DFT results

titanium zinc boride (Ti2ZnB2) [Cmmm] / DFT-r2SCAN / mean atomic volume: 11 Å3/atom
Cs2PbSe2 [Ibam] / r2SCAN+rVV10 / mean atomic volume: 42 Å3/atom
NaAlP2O7 [P21/c] / r2SCAN+rVV10 / mean atomic volume: 11 Å3/atom; vs observed: volume = 10.93 Å³/atom (diffraction)
AuSiAs [Pca21] / DFT-r2SCAN / mean atomic volume: 21 Å3/atom
zinc hafnium fluoride (ZnHfF6) [C2/m] / DFT-r2SCAN / mean atomic volume: 15 Å3/atom
beryllium tungsten nitride (Be4WN4) [P6_3/mmc] / DFT-r2SCAN / mean atomic volume: 8 Å3/atom
ZnInPS [Pmn2_1] / DFT-HSE06 / mean atomic volume: 23 Å3/atom
ordered W0.5Mo0.5Se2 [P-6m2] / r2SCAN+D4 / mean atomic volume: 23 Å3/atom
RbAu3Ga2 intermetallic [Pnma] / DFT-r2SCAN / mean atomic volume: 22 Å3/atom; vs observed: volume = 21.82 Å³/atom (293 K, diffraction)
rubidium zirconium selenide (Rb4Zr3Se14) [C2/c] / r2SCAN+rVV10 / mean atomic volume: 31 Å3/atom; vs observed: volume = 29.84 Å³/atom (153 K, diffraction)
Mg2Pd5HgTl2 intermetallic [R-3m] / DFT-r2SCAN / mean atomic volume: 17 Å3/atom
LaCd2SbO6 [P4_2/n] / DFT-r2SCAN / mean atomic volume: 13 Å3/atom
Hg2BOF3 [Pnma] / r2SCAN+rVV10 / mean atomic volume: 15 Å3/atom
platinum aluminum tantalum oxide (Pt2AlTaO8) [Immm] / DFT-r2SCAN / mean atomic volume: 11 Å3/atom
zinc-blende CuI / DFT-HSE06 / mean atomic volume: 28 Å3/atom; vs observed: volume = 29.08 Å³/atom (diffraction)
barium hafnium phosphide (BaHf3P4) [R-3m] / DFT-r2SCAN / mean atomic volume: 21 Å3/atom
NaHgSbSe3 [P2_13] / r2SCAN+rVV10 / mean atomic volume: 31 Å3/atom
MgAl2Ge3 [I41/amd] / DFT-r2SCAN / mean atomic volume: 18 Å3/atom
KSCN [Ima2] / DFT-PBEsol / mean atomic volume: 22 Å3/atom; vs observed: KSCN (Pbcm): volume = 20.93 Å³/atom (diffraction)
zirconium molybdenum telluride (Zr6MoTe2) [P-62m] / DFT-PBEsol / mean atomic volume: 21 Å3/atom
YbAgSb2 [P4/nmm] / r2SCAN+rVV10 / mean atomic volume: 24 Å3/atom
WTeO5 [P2_1] / r2SCAN+rVV10 / mean atomic volume: 15 Å3/atom
KSbP2S6 [P2_12_12_1] / r2SCAN+rVV10 / mean atomic volume: 24 Å3/atom; vs observed: KSbP2S6 (P21): volume = 24.63 Å³/atom (293 K, diffraction)
Y2O2(SO4) [C2/c] / DFT-r2SCAN / mean atomic volume: 12 Å3/atom